{"formula": "B1 thorium monoantimonide", "lab value": "volume = 31.52 Å³/atom (diffraction)", "xc": "r2SCAN+rVV10", "average volume per atom [Å3/atom]": 32.0}
{"formula": "Cr3Si-type Mo3Pt", "xc": "PBEsol with the coupling to phonons", "Sommerfeld coefficient [mJ/(mol K²)]": 18.81}
{"formula": "AgMg2InS4", "sg": "Pmn2_1, #31", "case": "temperature: 300, bands: hse06, carriers: holes, doping: 19", "xc": "phonons at Γ and the response to a field (r2SCAN)", "AMSET input static dielectric constant ε0": 7.4, "effective energy of the polar optical phonons [meV]": 41}
{"formula": "Na2SiO3", "sg": "Cmc21", "lab value": "density = 2.61 g/cm³ (orthorhombic, 293 K)", "xc": "HSE06", "calculated minimum direct energy gap [eV]": 5.99, "crystallographic density Dx [g/cm3]": 2.62, "formation energy ΔEcp relative to the most competing phases [meV per atom]": -46}
{"formula": "MnP-type platinum silicide", "case": "(011) face", "xc": "r2SCAN", "E_surf [J m⁻²]": 1.23}
{"formula": "KGaSi", "sg": "P63/mmc", "xc": "r2SCAN+rVV10", "crystallographic density Dx [g/cm3]": 2.85, "formation energy ΔEcp relative to the most competing phases [meV per atom]": -27, "cohesive energy per atom [eV/atom]": 3.11}
{"formula": "elpasolite Cs2KAlF6", "sg": "Fm-3m, #225", "xc": "r2SCAN", "magnetic moment [μ_B/atom]": 0.00}
{"formula": "KAgTe", "sg": "P6_3/mmc, #194", "xc": "r2SCAN+rVV10", "B0 [GPa]": 29}
{"formula": "B8 beryllium selenide", "lab value": "BeSe (F-43m): band gap = 4.2 eV; BeSe (sphalerite, F-43m): density = 4.315 g/cm³; BeSe (zincblende, F-43m): smallest direct gap = 5.5 eV (direct gap at zone centre)", "xc": "HSE06", "calculated minimum direct energy gap [eV]": 3.26, "calculated Eg (with SOC) [eV]": 1.01, "crystallographic density Dx [g/cm3]": 5.00, "formation energy ΔEcp relative to the most competing phases [meV per atom]": 545}
{"formula": "hexagonal lithium zinc antimonide", "sg": "P6_3mc, #186", "xc": "r2SCAN", "volumetric heat capacity at 298 K in the harmonic approximation (r2SCAN) [MJ/(m³·K)]": 1.94}
{"formula": "ScPtSi", "sg": "Pnma", "xc": "r2SCAN, from the Fermi surface", "average plasma frequency [eV]": 3.87}
{"formula": "YCuS2", "sg": "R3m, #160", "xc": "r2SCAN", "calculated minimum direct energy gap [eV]": 2.00}